First-principles data

r2SCAN meta-GGA gives B6 Cr3 Ni1 [Amm2, no. 38] a volume of 8 Å³/atom.
r²SCAN+rVV10 predicts that C16H30N4O2S2 [P-1] has a volume of 8 Å³/atom.
r2SCAN meta-GGA gives Ru1 Si1 Y2 [Amm2, no. 38] a volume of 22 Å³/atom.
r2SCAN meta-GGA gives Mo5 Nb4 Zr1 [P4/mmm, no. 123] a volume of 17 Å³/atom.
r2SCAN meta-GGA predicts that Ca2 Ge2 N1 Ni2 [C2/m, no. 12] has a volume of 16 Å³/atom.
r2SCAN meta-GGA predicts that Li2Mg3PaSe6 [C2/m] has a volume of 22 Å³/atom.
r2SCAN meta-GGA predicts that Al8 Ca3 Zn3 [Immm, no. 71] has a volume of 20 Å³/atom.
r2SCAN meta-GGA gives Pt3 Rh3 Ta2 [Pmmm, no. 47] a volume of 15 Å³/atom.
r²SCAN+U predicts that MnSnRuO6 [P42nm] has a volume of 11 Å³/atom.
r2SCAN meta-GGA predicts that Ba1 Er2 O5 Zn1 [Pnma, no. 62] has a volume of 13 Å³/atom. When it is measured, the volume is 13.70 Å³/atom (diffraction).
r²SCAN+rVV10 gives As1 Ca2 In1 Sb1 [P21/m, no. 11] a volume of 27 Å³/atom.
r2SCAN meta-GGA predicts that Pd3Zn3Al2 [P-62m] has a volume of 15 Å³/atom.